monoclinic Pt<sub>2</sub>IrNiSi<sub>4</sub> in No. 6
functional: SevenNet-0 (machine-learned potential)
average volume per atom: 14.4 Å^3/atom

monoclinic Bi<sub>4</sub>SSe<sub>3</sub>Te<sub>2</sub> in No. 12, 2D sheet, 1-layer
functional: optB86b-vdW
EA: 4.91 eV

orthorhombic BaZrTe<sub>6</sub> in No. 38, neutral vacant Te site (Va<sub>Te</sub>) (site 1 of 6), 32-atom host supercell, chemical potentials taken from the elemental phases
functional: LDA
remark: doubtful: it includes the strain energy of another functional's geometry
formation enthalpy: 0.28 eV

L12 yttrium trialuminide
functional: PBE
DOS within ~0.4 eV of E<sub>F</sub>: 0.321 states/eV per atom

rock-salt barium monosulfide
functional: GLLB-SC
theoretical E<sub>g</sub>^dir: 4.483 eV
experiment: smallest direct gap = 3.94 eV (NaCl type, single crystal, 2 K, direct gap at X point)

tetragonal MgZrRuIn in No. 99
functional: PBEsol
lattice parameter a: 3.272 Å
cell length c: 7.008 Å
D<sub>calc</sub>: 7.337 g cm⁻³
nearest-neighbor distance averaged over all atoms: 2.805 Å
shortest interatomic distance d<sub>min</sub>: 2.706 Å

gallium monoarsenide, (110)-oriented film, ≈10-Å-thick layer
functional: HSE06@PBE
VBM depth below vacuum: 5.31 eV

WC-type NbN in P-6m2, (11-20) surface, 5.9 Å film
functional: PBEsol
E<sub>surf</sub>: 3.17 J m⁻²

rhombohedral ordered Sc<sub>0.8</sub>In<sub>0.2</sub>N in No. 166, neutral F in an interstitial position (F<sub>i</sub>), simulation box of 30 atoms
functional: PBEsol
remark: doubtful
total spin moment per cell: 0.320 Bohr magnetons
maximum local spin moment: 0.068 Bohr magnetons

anti-rutile dititanium nitride
functional: MACE-MPA-0 (machine-learned potential)
average volume per atom: 12.3 Å^3/atom
experiment: volume = 12.37 Å³/atom (diffraction)

orthorhombic ordered Hf<sub>0.5</sub>Zr<sub>0.5</sub>Si(010) surface in No. 26, 5.2 Å thick
functional: r2SCAN
DOS within ~0.2 eV of E<sub>F</sub>: 0.920 states/eV per atom

tetragonal yttrium monoselenide in No. 139, Se-site I (I<sub>Se</sub>), doped at 1 in 16, biaxially strained by -2.4% in the (001) plane
functional: PET-OMat-S (machine-learned potential)
substitution energy E<sub>sub</sub>: 2.98 eV

hafnium dioxide, (001)-oriented film, ≈8 Å thick, Hf → V substitution at the outermost Hf sites
functional: PBEsol
VBM depth below vacuum: 4.82 eV

B1 lithium chloride
functional: PBE+D3(BJ)
theoretical bandgap: 6.65 eV
experiment: band gap = 9.5 eV (approximate, exciton absorption not clearly separated, optical absorption)

monoclinic Ga<sub>2</sub>Al<sub>3</sub>P<sub>2</sub>As<sub>3</sub> in No. 8
functional: MACE-MPA-0 (machine-learned potential)
compression modulus: 83 GPa

orthorhombic Ti<sub>2</sub>ZnSi(110) surface in No. 47, 4.5 Å thick
functional: PBEsol
nearest-neighbor distance averaged over all atoms: 2.605 Å
slab thickness d between the centres of the outermost atoms: 2.931 Å
shortest interatomic distance d<sub>min</sub>: 2.520 Å

rhombohedral In<sub>2</sub>Al<sub>3</sub>P<sub>3</sub>As<sub>2</sub> in No. 160
functional: PBEsol
average volume per atom: 23.3 Å^3/atom

trigonal AlB<sub>2</sub>P<sub>2</sub>As(11-20) surface in No. 156, 6.7 Å thick
functional: PBEsol
VBM depth below vacuum: 5.03 eV

monoclinic Hf<sub>5</sub>Nb<sub>3</sub>N<sub>8</sub> in No. 10
functional: revPBE
DOS within ~0.4 eV of E<sub>F</sub>: 0.295 states/eV per atom

orthorhombic InGa<sub>4</sub>P<sub>2</sub>Sb<sub>3</sub> in No. 44
functional: r2SCAN
excess enthalpy over a mechanical mixture of Imm2 In<sub>5</sub>P<sub>2</sub>Sb<sub>3</sub> and Imm2 Ga<sub>5</sub>P<sub>2</sub>Sb<sub>3</sub>: 15.17 meV/atom

Sn3CGe2 in P3m1, (11-20) surface, 8.3 Å film
functional: PBE
VBM depth below vacuum: 4.29 eV

trigonal niobium hemicarbide(10-10) surface in No. 164, 8.1 Å thick
functional: PBEsol
E<sub>surf</sub>: 3.36 J m⁻²

monoclinic ordered InTe<sub>0.5</sub>Se<sub>0.5</sub> in No. 8, 2D sheet, 1-layer
functional: HSE06@PBE
remark: doubtful
EA: 3.98 eV

monoclinic Te<sub>5</sub>Se in No. 5
functional: PET-OMat-S+D3(BJ) (machine-learned potential)
mixing energy relative to Se and Te in the P3121 structure: -8.606 meV/atom

orthorhombic WMo<sub>3</sub>S<sub>6</sub>Se<sub>2</sub> in No. 25, neutral vacant S site (Va<sub>S</sub>) (next to 1 Mo and 2 W), 24-atom host supercell, chemical potentials taken from the elemental phases
functional: PBE+D3(BJ)
formation enthalpy: 3.55 eV

lead sulphide, (110)-oriented film, ≈8 Å thick, Pb → Ge substitution at the outermost Pb sites
functional: rev-vdW-DF2
VBM depth below vacuum: 5.51 eV

Li2TaNbO6 in I4mm
functional: PBEsol
formation energy: -2.65 eV atom⁻¹

orthorhombic KAuS(100) surface in No. 63, 12.5 Å thick
functional: PET-OMAD-S (machine-learned potential)
E<sub>surf</sub>: 0.17 J m⁻²

rutile GeO2 in P42/mnm, (110) surface, 15.7 Å film
functional: revPBE+D3(BJ)
VBM depth below vacuum: 7.63 eV

orthorhombic CaCdF<sub>4</sub>(100) surface in No. 59, 3.9 Å thick
functional: PET-MAD-S 1.6 (machine-learned potential)
E<sub>surf</sub>: 0.64 J m⁻²

triclinic CoRhAgCu in No. 1
functional: PBEsol
total magnetic moment per atom: 0.61 μB per atom

monoclinic ordered Zr<sub>0.25</sub>Ti<sub>0.75</sub>O<sub>2</sub> in No. 10, neutral vacant O site (Va<sub>O</sub>) (site 2 of 4), simulation box of 48 atoms
functional: r2SCAN
average outward breathing displacement of the defect's nearest neighbours: 0.290 Å
maximum atomic displacement in the host lattice: 0.303 Å